Q: What does r2SCAN+D4 give for Al4 B14 Ba6 O33 (P1̄, no. 2)?
A: The formation energy is -2.98 eV/atom.

Q: What does rev-vdW-DF2 give for HgIn2Te4 (I-42m)?
A: The formation energy is -0.24 eV/atom.

Q: What does r2SCAN+D4 give for sodium indate (R3̄m, no. 166)?
A: The formation energy is -1.92 eV/atom.

Task: estimate the revTPSS result for SiI4 (Pa-3) (remark: it relaxed far from the starting structure).
Answer: formation energy -0.40 eV/atom
When it is measured, the formation enthalpy is -189.5 kJ/mol (298 K).

Task: estimate the DFT-PBE result for Ba2 Bi1 In1 Se5 (Cmc2₁, no. 36).
Answer: formation energy -1.23 eV/atom

Task: estimate the vdW-DF3-opt2 result for orthorhombic cesium sulphate.
Answer: formation energy -2.02 eV/atom
Experimentally, it has a formation enthalpy of -1419 kJ/mol (orthorhombic H1_6, 298 K).

Q: What does PET-OMATPES (a learned potential that was trained on r2SCAN), at its own relaxed structure and not DFT's give for delta-tantalum(III) nitride (Fm3̄m, no. 225)?
A: The formation energy is -0.93 eV/atom.
Experiment gives TaN (phase not stated) a formation enthalpy of -252.3 kJ/mol (298 K).

Task: estimate the r2SCANh result for AuI (P42/ncm).
Answer: formation energy -0.12 eV/atom
When AuI (P42/ncm) is measured, the formation enthalpy is 0 eV/atom (powder, 298.15 K, evaluated thermochemical table).